Calculated properties

We ran PBE on a (111) film of Al1 Zr3 (ca. 8 Å thick, outermost aluminum exchanged for magnesium) and found that its electronic density of states near the Fermi level (within about 0.2 eV) is 1.580 states/eV per atom. We ran PBEsol on C_N in ordered Sc0.5In0.5N [#166] (site fraction 1/14) and found that its unit cell dimension a is 3.264 Å, its c-axis length is 15.57 Å, its average nearest-neighbor distance at the 6-coordinate dopant site is 2.287 Å and its ΔV_atom/V_atom is 0.781 %. When a sheet of Ga2SeS is calculated with r²SCAN+D3(BJ), the theoretical maximum gap around the Fermi energy is 2.650 eV and the theoretical E_gap (HOMO-LUMO) is 2.650 eV. When Cr4 Mo1 N8 W3 [#164] is calculated with PBEsol (remark: doubtful), the formation energy from the elements is -0.58 eV per atom. When the (11-20) surface plane of ordered PbS0.5Se0.5 [#166] (4.3 Å thin film) is calculated with PET-OMat-S (machine-learned potential), the specific surface energy is 0.18 J/m^2. We ran SCAN on Cu1 Sb3 Zr2 [#115] and found that its theoretical band gap is 0.00 eV. We ran PBE+D3(BJ) on the (100) surface plane of Ag1 Al3 [#12] (4.8 Å thin film) (remark: doubtful: the k-mesh, or the interpolation on it, may be too coarse) and found that its electronic density of states near the Fermi level (within about 0.2 eV) is 0.603 states/eV per atom. When ordered Hf0.25Ti0.75 [#44] is calculated with PBEsol, the electronic density of states near the Fermi level (within about 0.4 eV) is 1.234 states/eV per atom. When Cl_Se in clausthalite (lead monoselenide) (site fraction 1/16) is calculated with PBE, the substitutional energy is -0.26 eV. We ran PET-OMat-S (machine-learned potential) on Ni2CuAl [Pmm2] and found that its average volume per atom is 11.7 Å3/atom. We ran PBE on LaMnFeGe2 [I-4m2] and found that its unit cell dimension a is 4.092 Å, its c-axis length is 10.76 Å, its crystallographic density D_x is 7.277 g cm⁻³, its mean nearest-neighbour (NN) spacing is 2.581 Å and its shortest interatomic contact is 2.424 Å. When the (110) surface of PbGe [F-43m] (4.5 Å film) is calculated with PBE, the electron affinity χ is 4.00 eV. We ran HSE06@PBE on Mg3 O12 Si4 Zn1 [#5] and found that its theoretical band gap is 6.06 eV. We ran PBEsol on the (11-20) surface plane of ordered Sn0.5Si0.5C [#156] (5.0 Å thin film) and found that its electron affinity χ is 4.70 eV. We ran PBE on ordered TiSi0.5Ge0.5 [#10] and found that its unit cell dimension a is 2.875 Å, its b-axis lattice constant is 3.791 Å, its c-axis length is 5.759 Å, its crystallographic density D_x is 5.288 g cm⁻³, its mean nearest-neighbour (NN) spacing is 2.622 Å and its lattice angle β of the conventional cell is 100.5 degrees. When a (11-20) film of C2 Ta1 V1 (approximately 9 Å thick, {110} in cubic notation, with tungsten replacing the outermost vanadium) is calculated with r2SCAN, the electronic density of states near the Fermi level (within about 0.2 eV) is 0.409 states/eV per atom. We ran r2SCAN on Al2B4P5N [C222] and found that its mean separation ⟨d⟩ between phosphorus and its 2 closest neighbors is 2.003 Å. When V_N^{0} in In4 N1 P3 [#215] (supercell size: 32 atoms) is calculated with PBE, the mean outward relaxation of the nearest neighbours around the defect is 0.153 Å and the largest displacement of a host atom is 0.153 Å. We ran PET-OMAD-S (machine-learned potential) on the (010) surface plane of Al3 As1 Bi3 In1 [#8] (6.6 Å thin film) and found that its specific surface energy is 0.41 J/m^2. We ran PBEsol on iridium ditelluride (IrTe2) [#12] and found that its electronic density of states near the Fermi level (within about 0.4 eV) is 0.255 states/eV per atom. We ran PET-OMat-S (machine-learned potential) on C2 Cr1 Ti1 [#166] and found that its formation energy from the elements is -0.37 eV per atom. When a sheet of 3R-tantalum disulphide (2 layers thick) is calculated with PBE+D3(BJ), the electronic density of states near the Fermi level (within about 0.2 eV) is 0.738 states/eV per atom. We ran PBEsol on W_Zr in O1 Zr3 [#182] (site fraction 1/18) and found that its substitutional energy is 1.89 eV. When the (110) surface plane of B3 aluminum monophosphide (5.8 Å thin film) is calculated with PBEsol+D3(BJ), the electron affinity χ is 5.48 eV. When a sheet of GST-124 (GeSb2Te4) [#160] (1-layer) is calculated with LDA, the theoretical band gap is 0.34 eV. We ran PET-OMat-S (machine-learned potential) on the (010) surface plane of ordered GeS0.5Te0.5 [#8] (9.9 Å thin film) and found that its specific surface energy is 0.29 J/m^2. When the (111) surface plane of cuprite red copper oxide (12.5 Å thin film) is calculated with r²SCAN+rVV10 (remark: doubtful: it includes the strain energy of another functional's geometry), the specific surface energy is 1.19 J/m^2. We ran r2SCAN on the (001) surface plane of ordered Ge0.5Si0.5O2 [#4] (21.4 Å thin film) and found that its specific surface energy is 1.73 J/m^2. We ran PBE on H_i^{0} in Ag1 Cs1 O1 [#139] (supercell size: 36 atoms) and found that its largest displacement of a host atom is 0.329 Å. When Pb_Hg in Hg1 Mg2 [#62] (site fraction 1/8) is calculated with LDA, the electronic density of states near the Fermi level (within about 0.4 eV) is 0.335 states/eV per atom. When TlSe-type thallium indium telluride is calculated with PBEsol, the average volume per atom is 31.2 Å3/atom. Experimentally, it has a volume of 32.38 Å³/atom (diffraction). We ran PBE+D4 on ordered Cd0.2Mg0.8O [#8] and found that its electron band mass is 0.31 m₀.